* In2PSb [#156]: PBE+D3 K0 47 GPa
* galena (PbS): r2SCAN+rVV10 K0 61 GPa [expt.: bulk modulus 58.6 GPa (295 K, Voigt-Reuss-Hill average of measured elastic constants)]
* AgCu2Ge [Pm]: SevenNet-l3i5 (machine-learned potential) K0 99 GPa
* MoWS2Se2 [#187]: PBE+D3(BJ) K0 61 GPa